HSE06 run on Pd2CuGa [P4/mmm, tetragonal], +0.8% (001) biaxial strain finished: average DOS within approximately ±0.2 eV of the Fermi level = 0.157 states/eV per atom, average band velocity magnitude at E_F = 7.502 10⁵ m/s, total energy per atom referenced to zero strain = 1.062 meV/atom, half-trace of the in-plane stress tensor (compression negative) = 1.444 GPa
HSE06+BSE run on LaCO [C2/m, monoclinic] (remark: doubtful) finished: E_b (lowest direct exciton) = 0.502 eV, n(589 nm) with excitonic effects = 2.207
MN15-L run on beta-acetonitrile (C2H3N), at 3 gigapascals finished: electron effective mass = 0.94 m_0
r2SCAN+rVV10 run on C22F14 [P21/c] finished: volume = 10 Å³ per atom; vs expt.: volume 11.07 Å³/atom (173 K, diffraction)
r2SCAN run on Ti3TaTl2C2 [P3m1, trigonal], at 1.5 gigapascals finished: volume = 15 Å³ per atom
PBEsol run on FeCo4Ga3 [P4/mmm, tetragonal] finished: volume = 11 Å³ per atom
HSE06 run on SnGe6Se3Te4 [R3m, rhombohedral] finished: calculated direct band gap = 0.649 eV
BLYP run on Pt4Ru5 [I4/mmm, tetragonal] (remark: doubtful: the k-mesh, or the interpolation on it, may be too coarse) finished: average DOS within approximately ±0.2 eV of the Fermi level = 1.196 states/eV per atom
r2SCAN run on KBe2BO3Cl2 [R32, rhombohedral] finished: direction-averaged hole mass m_h (harmonic mean) = 2.074 m_0
r2SCAN run on CrSi [P21/c, monoclinic], -1% [100] uniaxial strain finished: cell length a = 4.426 Å, b-axis lattice constant = 4.450 Å, c-axis lattice parameter = 5.312 Å, density = 5.707 g/cm³, mean nearest-neighbour (NN) spacing = 2.358 Å, minimum first-shell coordination distance d_min of Si = 2.358 Å; vs expt.: unstrained CrSi (FeSi type, P213): density 5.44 g/cm³
r2SCAN+D3(BJ) run on TeAsI [P21/m, monoclinic], -1.2% (100) biaxial strain finished: volume = 33 Å³ per atom
WC run on WMo2Pt2 [I4mm, tetragonal] finished: average DOS within approximately ±0.2 eV of the Fermi level = 0.574 states/eV per atom